First-principles data

ZnPd6Nb [P4/mmm]
functional: r²SCAN
shear elastic modulus: 74.2 GPa
elastic modulus (E): 197 GPa
transverse contraction ratio: 0.33
ρ: 11.1 g/cc
bulk modulus (K): 187 GPa
elastic anisotropy index Aᵁ: 0.76

Mg3Au5 [P4/mmm]
functional: r²SCAN
stiffness coefficient c11: 107 GPa
stiffness coefficient c12: 98.1 GPa
stiffness coefficient c13: 95.8 GPa
stiffness coefficient c33: 161 GPa
stiffness coefficient c44: 49.5 GPa
stiffness coefficient c66: 58.7 GPa

Pa3Fr4Si4O17 [C2/m]
functional: r²SCAN
electronic density of states N(EF) with SO coupling: 0.38 per eV per atom

RbNaCe2S4 [Imma]
functional: r2SCAN+rVV10
volume: 27 Å3/atom

Sn4SbAs5 [I4/mmm]
functional: r²SCAN
ρλ product along the least favorable axis: 10.7 ×10⁻¹⁶ Ω m²

Li2Mn3SbO8 [P-1]
functional: r2SCAN+U
convex hull distance ΔE_hull: 24 meV/atom
ρ: 4.61 g/cc
E_form (SOC): -2.021 eV per atom

PuNaF5 [P-1]
functional: r2SCAN+U
magnitude of the spin contribution to the plutonium magnetic moment in the presence of SOC: 3.33 μ_B
net spin magnetic moment including spin–orbit interaction: 3.85 μB per formula unit

Ag2Pt2B [P4/mbm]
functional: r²SCAN
partial DOS of Pt 5d states at EF per eV and Pt atom: 0.11
partial DOS of Ag 4d states at EF per eV and Ag atom: 0.028
partial DOS of B 2p states at EF per eV and B atom: 0.096

IrRu3La2 [R-3m]
functional: r²SCAN
imaginary part of the dielectric constant due to interband transitions at 0.5 eV: 97
imaginary part of the dielectric constant due to interband transitions at 0.75 eV: 75
imaginary part of the dielectric constant due to interband transitions at 1 eV: 62
imaginary part of the dielectric constant due to interband transitions at 1.25 eV: 74
imaginary part of the dielectric constant due to interband transitions at 1.5 eV: 48
imaginary part of the dielectric constant due to interband transitions at 2 eV: 29

GaAuY2 [Amm2]
functional: r²SCAN
ρλ product along the least favorable axis: 50.7 ×10⁻¹⁶ Ω m²

Ti4GeSiN2 [P-6m2]
functional: r²SCAN
Ti–N nearest-neighbor distance: 2.09 Å
Ti–Si nearest-neighbor distance: 2.65 Å
Ti–Ge nearest-neighbor distance: 2.70 Å

NiNa4TeO6 [P-1]
functional: r2SCAN+U
stiffness coefficient c11: 201 GPa
stiffness coefficient c12: 35.4 GPa
stiffness coefficient c13: 54.9 GPa
stiffness coefficient c22: 157 GPa
stiffness coefficient c23: 36.5 GPa
stiffness coefficient c33: 166 GPa

SnGaKTe3 [Cmcm]
functional: r2SCAN+rVV10
K 3p PDOS per atom integrated over occupied states: 6.0
band center ε_3p − EF of occupied K states: -14.84 eV
Ga 4s PDOS per atom integrated over occupied states: 1.2
band center ε_4s − EF of occupied Ga states: -7.37 eV
Ga 4p PDOS per atom integrated over occupied states: 1.9
Sn 5s PDOS per atom integrated over occupied states: 1.9

BaBeNpS4 [P21/m]
functional: r2SCAN shifted to the HSE06 gap
calculated absorption onset energy minus bandgap: 0.02 eV
direct absorption edge (α = 10 μm⁻¹): 1.65 eV
α_direct at λ = 589 nm: 9.7 per μm
ideal PCE at 0.5 μm absorber thickness (direct transitions only): 32.8 %

K4Si23 clathrate
functional: r²SCAN
mean atoms-in-molecules (AIM) basin volume for K: 19.0 Å³
mean atoms-in-molecules (AIM) basin volume for Si: 20.4 Å³

AlTa5Si2 [I4/mcm]
functional: r²SCAN
electronic density of states N(EF) with SO coupling: 0.15 per eV per atom
SOC-corrected cohesive energy: 6.91 eV per atom

AmB2O4Cl [P-1]
functional: r²SCAN
effective mass of electrons: 30.00 m₀

TiCaN2 [Pna2_1]
functional: r²SCAN
formation energy per atom: -1.6 eV per atom

SrVSi2O7 [Cmcm]
functional: r2SCAN+U
shear elastic modulus: 53.9 GPa
elastic modulus (E): 137 GPa
transverse contraction ratio: 0.27
ρ: 3.74 g/cc
bulk modulus (K): 94.6 GPa
elastic anisotropy index Aᵁ: 1.9
observed: density 3.8 g/cm³ (haradaite)

Bi9La2Ca [P4/mmm]
functional: r2SCAN+rVV10
volume: 31 Å3/atom

TiTa2S6 [C2/m]
functional: r2SCAN+rVV10
ρλ product along the least favorable axis: 136 ×10⁻¹⁶ Ω m²

MnY2Si2 [C2/m]
functional: r²SCAN
ωp: 0.70 eV
RMS Fermi velocity: 1.89 ×10⁵ m/s
ρλ: 219 ×10⁻¹⁶ Ω m²
smallest intraband plasma frequency: 0.55 eV
ωp,max: 0.91 eV
resistivity–mean free path product along the best axis: 131 ×10⁻¹⁶ Ω m²

Fe2AlB2 [Cmmm]
functional: r²SCAN
shear elastic modulus: 157 GPa
elastic modulus (E): 383 GPa
transverse contraction ratio: 0.22
ρ: 5.88 g/cc
bulk modulus (K): 231 GPa
elastic anisotropy index Aᵁ: 0.04
observed: shear modulus 107.7 GPa (298 K, mechanical resonance), Young's modulus 264.5 GPa (298 K, mechanical resonance), Poisson's ratio 0.23 (polycrystal, 298 K, resonance), bulk modulus 162.4 GPa (298 K, mechanical resonance)

Y3NbPd12 [P4/mmm]
functional: r²SCAN
stiffness coefficient c11: 230 GPa
stiffness coefficient c12: 115 GPa
stiffness coefficient c13: 114 GPa
stiffness coefficient c33: 225 GPa
stiffness coefficient c44: 81.1 GPa
stiffness coefficient c66: 86.2 GPa